DFT results

- ZnRh2Ge3 [Fmm2]: PET-MAD-S 1.6 (machine-learned potential) atomic volume 15.6 Å³/atom
- beta-tin Si [I41/amd]: GFN1-xTB (tight binding) atomic volume 16.8 Å³/atom [expt.: Si (Fd-3m): volume 20.02 Å³/atom (diffraction)]
- CdAsTe3 [C2/m], (001) plane strained biaxially by -3%: PBE+D3(BJ) atomic volume 29.4 Å³/atom
- LaMg2 [Immm]: GGA-PBE atomic volume 28.0 Å³/atom [expt.: LaMg2 (Fd-3m): volume 28.49 Å³/atom (295 K, diffraction)]